Simulation summary

hybrid DFT (HSE06) gives Ta2PdSi2 (space group Immm) a volume of 15.0 Å³ per atom.

PBEsol+D3(BJ) predicts that ZnAs (space group Pbca) (at 12 GPa) has a calculated band gap of 0.29 eV. In the lab, ZnAs (Pbca) at ambient pressure shows a band gap of 0.9 eV (diffuse reflectance).

DFT (PBEsol) predicts that Ba2EuCaMg2 (space group I4/mmm) (remark: not the ground state) has a net moment of 1.29 μB per atom.

HISS+SOC predicts that BaAu2O4 (space group I41/a) has a calculated smallest direct gap of 3.970 eV.

DFT (PBEsol) gives YScF6 (space group Fm-3m) a Poisson's ratio (Hill average) of 0.319.

PET-MAD-S 1.6 (machine-learned potential) predicts that SnGe3Si6 (space group Imm2) (+3% biaxial strain in the (100) plane) has a volume of 23.2 Å³ per atom.

r2SCAN+rVV10 gives Sc4C2SbP (space group P-6m2) a volume of 16.8 Å³ per atom.

DFT (r2SCAN) gives Pb3SnS4 (space group C2/m) a volume of 26.1 Å³ per atom.

DD-PBE0 gives Ag2PbO2 (space group C2/c) ((010) biaxial strain, ε = +2.4%) a calculated band gap of 2.30 eV.

SevenNet-l3i5+D3(BJ) (machine-learned potential) predicts that Al4NP3 (space group P-4m2) has an elastic constant C44 of 63.44 GPa, a Poisson's ratio (Hill average) of 0.304, a Vickers hardness (empirical estimate) of 6.656 GPa, a longitudinal speed of sound in a polycrystal of 7.693 km/s, a transverse speed of sound in a polycrystal of 4.079 km/s and an elastic Debye temperature of 529.6 K.

SevenNet-0 (machine-learned potential) predicts that ZrTiP2O (space group C2/m) has an energy of formation of -1.61 eV per atom.

PET-MAD-S 1.6 (machine-learned potential) predicts that V2GaC (space group R-3m) has an elastic constant C44 of 104.3 GPa, a Poisson's ratio (Hill average) of 0.219, a longitudinal speed of sound in a polycrystal of 6.689 km/s, a transverse speed of sound in a polycrystal of 4.013 km/s and an elastic Debye temperature of 579.4 K.

DFT (r2SCAN) gives AgTaCl6 (space group R-3) (at 1.5 GPa) (remark: without LO-TO splitting) a top optical phonon of 385 cm⁻¹.

DFT (r2SCAN) gives Cs3RbAuBr3 (space group Amm2) (remark: doubtful) a mean electron mass of 1.18 electron masses.

DFT-LDA predicts that Sc3LiIn3Si2 (space group P-62m) (on the lattice of Sc3CuIn3Si2) has a density of states within about 0.2 eV of the Fermi level of 0.476 states/eV per atom.

DFT (PBEsol) predicts that Si3GeSn2 (space group P3m1) has an elastic constant C33 of 137.0 GPa, an elastic constant C44 of 36.90 GPa, a Poisson's ratio (Hill average) of 0.242, a Vickers hardness (empirical estimate) of 6.179 GPa, a longitudinal speed of sound in a polycrystal of 5.250 km/s and a transverse speed of sound in a polycrystal of 3.064 km/s.

PET-MAD-S 1.6 (machine-learned potential) gives Mo2O3 (space group R-3c) (+1% uniaxial strain along [11-20]) a volume of 10.5 Å³ per atom.

optPBE-vdW gives CaHfSe3 (space group P-1) a volume of 27.4 Å³ per atom.

optB88-vdW gives cubic CaSnO3 (remark: doubtful: the result may have an error that comes from the set-up or the analysis) a lowest optical phonon at the zone centre (negative if imaginary) of -95.13 cm⁻¹.

HSEsol gives Al3B2As5 (space group Imm2) (remark: doubtful) a mean electron mass of 0.32 electron masses.

SevenNet-0+D3(BJ) (machine-learned potential) predicts that ordered Ta0.5Nb0.5OBr2I (space group Cm) (under uniaxial strain of +1.6% in the [001] direction) has a volume of 27.5 Å³ per atom.

DFT-LDA predicts that Hf2ZrTaN4 (space group Pmm2) has a density of states within about 0.2 eV of the Fermi level of 0.352 states/eV per atom.

DFT-LDA gives Pt2CuZn (space group P4/mmm) a density of states within about 0.2 eV of the Fermi level of 0.480 states/eV per atom and a mean Fermi velocity of 5.565 10⁵ m/s.

DFT (PBEsol) gives Hf2SnSTe4Se (space group P1) a density of states within about 0.4 eV of the Fermi level of 0.473 states/eV per atom.